W₃MoSSe₇ (Pm) / LDA / theoretical widest DOS gap near the Fermi level EF: 0.887 eV / theoretical energy gap between occupied and unoccupied states: 0.887 eV
GaAl₆NP₆ (Cm) / LDA / theoretical widest DOS gap near the Fermi level EF: 0.930 eV / theoretical energy gap between occupied and unoccupied states: 0.930 eV
AgAlO₂ (P6₃/mmc), Ga incorporated on the Ag sublattice, 1 of 8 replaced / HSE06 / theoretical widest DOS gap near the Fermi level EF: 0.735 eV / theoretical energy gap between occupied and unoccupied states: 0.735 eV [measured: undoped AgAlO2 (orthorhombic β, Pna21): band gap 2.95 eV]
WMo₂Se₂Te₄ (P6̄m2), P incorporated on the Te sublattice (site 2 of 2), 1 of 16 replaced / r2SCAN+rVV10 (remark: doubtful) / theoretical widest DOS gap near the Fermi level EF: 0.352 eV
wolframite-type MgMoO₄ / HSE06 / theoretical widest DOS gap near the Fermi level EF: 3.907 eV / theoretical energy gap between occupied and unoccupied states: 3.907 eV [measured: MgMoO4 (C2/m): band gap 4.97 eV (single crystal, optical absorption edge)]
rutile GeO₂, Ru incorporated on the Ge sublattice, 1 of 8 replaced / r2SCAN / theoretical widest DOS gap near the Fermi level EF: 1.128 eV / theoretical energy gap between occupied and unoccupied states: 1.128 eV [measured: undoped GeO2 (rutile, P42/mnm): band gap 4.6 eV]
RbCu₂Br₃ (Cmcm), neutral Cu vacancy defect, 24-site supercell / r2SCAN / theoretical widest DOS gap near the Fermi level EF: 2.438 eV / theoretical energy gap between occupied and unoccupied states: 0.000 eV
PtTeSe4, sheet / PBEsol / theoretical widest DOS gap near the Fermi level EF: 0.627 eV / theoretical energy gap between occupied and unoccupied states: 0.627 eV
HfPtS₂Se₂ (P3̄m1), neutral Hf-on-Pt antisite defect, 24-site supercell / HSEsol / theoretical widest DOS gap near the Fermi level EF: 0.915 eV / theoretical energy gap between occupied and unoccupied states: 0.915 eV
zircon-type YVO₄ / r2SCAN+rVV10 / theoretical widest DOS gap near the Fermi level EF: 3.333 eV / theoretical energy gap between occupied and unoccupied states: 3.333 eV [measured: band gap 3.7 eV (host lattice of activated phosphor)]
TlCr5S8 (C2/m), neutral S vacancy (site 3 of 4), 28-atom cell / HSEsol (remark: not the ground state) / theoretical widest DOS gap near the Fermi level EF: 0.411 eV / theoretical energy gap between occupied and unoccupied states: 0.343 eV / total spin magnetic moment of the cell: 32 Bohr magnetons / largest atomic spin magnetic moment: 3.373 Bohr magnetons
K₄PbF₆ (R3̄c), neutral interstitial Cu, 44-site supercell / r2SCAN / theoretical widest DOS gap near the Fermi level EF: 1.446 eV / theoretical energy gap between occupied and unoccupied states: 0.947 eV
Sc₂In₂AlN₅ (R3̄m) / SCAN+rVV10 / theoretical widest DOS gap near the Fermi level EF: 1.809 eV / theoretical energy gap between occupied and unoccupied states: 1.809 eV
beta-GaTe, Ag incorporated on the Ga sublattice, 1 of 16 replaced / HSE06+D3(BJ) / theoretical widest DOS gap near the Fermi level EF: 0.292 eV / theoretical energy gap between occupied and unoccupied states: 0.292 eV [measured: GaTe (P63/mmc): smallest direct gap 1.45 eV (film, optical transmission)]
CsScS₂ (R3m), neutral S vacancy defect (site 2 of 2), 28-site supercell / PBEsol (remark: doubtful: the moment doesn't fit the electron count, so bands are partly filled on this k-mesh) / theoretical widest DOS gap near the Fermi level EF: 1.827 eV / theoretical energy gap between occupied and unoccupied states: 0.000 eV
ordered In₀.₆Al₀.₄N (Imm2), neutral Al vacancy defect, 30-site supercell / HSE12 / theoretical widest DOS gap near the Fermi level EF: 0.700 eV / theoretical energy gap between occupied and unoccupied states: 0.700 eV / total spin magnetic moment of the cell: 3 Bohr magnetons / largest atomic spin magnetic moment: 0.726 Bohr magnetons [measured: In0.6Al0.4N (alloy, P63mc): optical gap 2.3 eV (film, 298 K, apparent gap, high residual carrier concentration, optical transmittance)]
In₃Al₃PAs₅ (Pm), Si incorporated on the Al sublattice (next to 3 As and 1 P), 1 of 6 replaced / HSE06 (remark: doubtful) / theoretical widest DOS gap near the Fermi level EF: 0.377 eV / total spin magnetic moment of the cell: 0.500 Bohr magnetons / largest atomic spin magnetic moment: 0.059 Bohr magnetons
AgBS₂ (R3c), As incorporated on the S sublattice (4-fold site), 1 of 12 replaced / HSE06 / theoretical widest DOS gap near the Fermi level EF: 2.024 eV / theoretical energy gap between occupied and unoccupied states: 0.000 eV
K₂HN₃C₃O₃ (Cmcm), Si incorporated on the C sublattice (site 2 of 2), 1 of 6 replaced / HSE06 / theoretical widest DOS gap near the Fermi level EF: 5.605 eV / theoretical energy gap between occupied and unoccupied states: 5.605 eV [measured: undoped K2HN3C3O3 (Cmcm): optical gap 4.94 eV (UV absorption cut-off edge)]
MgCd₃Hg₂Te₆ (P1) / HSE06 / theoretical widest DOS gap near the Fermi level EF: 0.964 eV / theoretical energy gap between occupied and unoccupied states: 0.964 eV
Ag₂GaBO₄ (I4̄) / TASK / theoretical widest DOS gap near the Fermi level EF: 1.508 eV / theoretical energy gap between occupied and unoccupied states: 1.508 eV
wolframite-type InVO₄ / HISS / theoretical widest DOS gap near the Fermi level EF: 3.890 eV / theoretical energy gap between occupied and unoccupied states: 3.890 eV
Cs2SiF6 (Fm-3m), Sb substituting for Si, 1 in 4 / N12-SX / theoretical widest DOS gap near the Fermi level EF: 4.424 eV / theoretical energy gap between occupied and unoccupied states: 1.643 eV / total spin magnetic moment of the cell: 1 Bohr magnetons / largest atomic spin magnetic moment: 0.407 Bohr magnetons
ordered PbS₀.₇₅Se₀.₂₅ (Cmmm), neutral Se vacancy defect, 32-site supercell / DSH / theoretical widest DOS gap near the Fermi level EF: 0.216 eV / theoretical energy gap between occupied and unoccupied states: 0.000 eV
AcHgO6I (P312), neutral I interstitial, 27-atom cell / sX-LDA (remark: doubtful) / theoretical widest DOS gap near the Fermi level EF: 1.050 eV
BaCoP₂O₇ (P1̄) / HSEsol / theoretical widest DOS gap near the Fermi level EF: 4.686 eV / theoretical energy gap between occupied and unoccupied states: 4.686 eV / largest atomic spin magnetic moment: 2.680 Bohr magnetons
Ti₂Pt₂InSb (I4̄2d), neutral Pt vacancy defect, 24-site supercell / HSE12s / theoretical widest DOS gap near the Fermi level EF: 0.452 eV / theoretical energy gap between occupied and unoccupied states: 0.452 eV
Al₆P₄AsSb (Pm), neutral As interstitial, 48-site supercell / RS-DDH / theoretical widest DOS gap near the Fermi level EF: 0.584 eV / theoretical energy gap between occupied and unoccupied states: 0.366 eV / total spin magnetic moment of the cell: 1 Bohr magnetons / largest atomic spin magnetic moment: 0.188 Bohr magnetons
ZrRuFeSn (F-43m) / HISS / theoretical widest DOS gap near the Fermi level EF: 1.795 eV / theoretical energy gap between occupied and unoccupied states: 1.795 eV
Zn₆S₅Te (R3) / r2SCAN / theoretical widest DOS gap near the Fermi level EF: 2.252 eV / theoretical energy gap between occupied and unoccupied states: 2.252 eV
YTlP₂Se₆ (P2₁), Cl incorporated on the Se sublattice (site 6 of 6), 8.33% Cl substitution / r2SCAN / theoretical widest DOS gap near the Fermi level EF: 1.434 eV / theoretical energy gap between occupied and unoccupied states: 0.000 eV
Cd₈SSe₃Te₄ (P3m1), Cl incorporated on the Se sublattice (site 2 of 3), 1 of 9 replaced / HSE06 (remark: doubtful) / theoretical widest DOS gap near the Fermi level EF: 0.565 eV